Calculated properties

crystal & symmetry & system & method & result & observed \\
\hline
VSiP & P4/nmm & - & PBEsol & elastic constant C33 433.4 GPa; elastic constant C44 95.41 GPa; Poisson's ratio (Hill average) 0.208; longitudinal speed of sound in a polycrystal 8.657 km/s; transverse speed of sound in a polycrystal 5.257 km/s; elastic Debye temperature 736.0 K & - \\
Ti3Co2Al3 & P-62m & - & r2SCAN & elastic constant C33 233.4 GPa; elastic constant C44 90.62 GPa; Poisson's ratio (Hill average) 0.262; longitudinal speed of sound in a polycrystal 7.289 km/s; transverse speed of sound in a polycrystal 4.142 km/s; elastic Debye temperature 562.6 K & - \\
MgCd2Sn2Te5 & R-3m & - & PBEsol & elastic constant C33 74.78 GPa; elastic constant C44 28.38 GPa; Poisson's ratio (Hill average) 0.301; longitudinal speed of sound in a polycrystal 3.534 km/s; transverse speed of sound in a polycrystal 1.885 km/s; elastic Debye temperature 205.5 K & - \\
OsO$_4$ & I-42m & - & HSE06+D3 & elastic constant C33 13.84 GPa; elastic constant C44 6.86 GPa; Poisson's ratio (Hill average) 0.240 & - \\
Pt$_2$Ag$_3$ & I4/mmm & - & HSE06 & elastic constant C33 179.0 GPa; elastic constant C44 56.80 GPa; Poisson's ratio (Hill average) 0.362; longitudinal speed of sound in a polycrystal 3.751 km/s; transverse speed of sound in a polycrystal 1.746 km/s; elastic Debye temperature 230.2 K & - \\
AsBa$_2$Br & R$\bar{3}$m, #166 & - & PBEsol & elastic constant C33 35.83 GPa; elastic constant C44 18.59 GPa; Poisson's ratio (Hill average) 0.263; longitudinal speed of sound in a polycrystal 3.199 km/s; transverse speed of sound in a polycrystal 1.815 km/s; elastic Debye temperature 180.0 K & - \\
V$_5$Si$_3$ & I4/mcm & - & PBEsol & elastic constant C33 375.1 GPa; elastic constant C44 109.7 GPa; Poisson's ratio (Hill average) 0.241; longitudinal speed of sound in a polycrystal 8.291 km/s; transverse speed of sound in a polycrystal 4.843 km/s; elastic Debye temperature 686.0 K & Poisson's ratio 0.271, longitudinal speed of sound 7.82 km/s (by ultrasonic measurement), transverse speed of sound 4.38 km/s (ultrasonic); V5Si3 (I4/mcm): Debye temperature 345 K (film, from parallel-resistor fit to resistivity curve, Bloch-Grüneisen resistivity fit) \\
TiTa4Re5 & P4/mmm & on the lattice of TiTa4Mn5 & PBEsol & elastic constant C33 801.6 GPa; elastic constant C44 200.7 GPa; Poisson's ratio (Hill average) 0.316; longitudinal speed of sound in a polycrystal 6.122 km/s; transverse speed of sound in a polycrystal 3.178 km/s; elastic Debye temperature 443.1 K & - \\
ScCo$_2$Ga$_4$ & R-3m & - & r2SCAN & elastic constant C33 194.5 GPa; elastic constant C44 49.58 GPa; Poisson's ratio (Hill average) 0.323; longitudinal speed of sound in a polycrystal 5.258 km/s; transverse speed of sound in a polycrystal 2.687 km/s; elastic Debye temperature 367.5 K & - \\
TaNb$_2$WCo$_8$ & P3m1 & - & PBEsol & elastic constant C33 478.1 GPa; elastic constant C44 80.99 GPa; Poisson's ratio (Hill average) 0.317; longitudinal speed of sound in a polycrystal 6.068 km/s; transverse speed of sound in a polycrystal 3.139 km/s; elastic Debye temperature 456.2 K & - \\
Ca$_2$MnS$_3$ & P-3m1 & in the unit cell of Ca$_2$MgS$_3$ & PBEsol & elastic constant C33 112.6 GPa; elastic constant C44 40.17 GPa; largest spin moment on one atom 4.307 μB; Poisson's ratio (Hill average) 0.259; longitudinal speed of sound in a polycrystal 6.084 km/s; transverse speed of sound in a polycrystal 3.468 km/s & - \\
α-cristobalite GeO2 & P41212 & - & PBEsol & elastic constant C33 40.66 GPa; elastic constant C44 43.16 GPa; longitudinal speed of sound in a polycrystal 3.567 km/s; transverse speed of sound in a polycrystal 2.454 km/s; elastic Debye temperature 323.4 K & GeO2 (amorphous): longitudinal speed of sound 3.61 km/s (290 K); GeO2 (rutile, P42/mnm): transverse speed of sound 4.85 km/s (polycrystal); GeO2 (tetragonal, P42/mnm): Debye temperature 870 K \\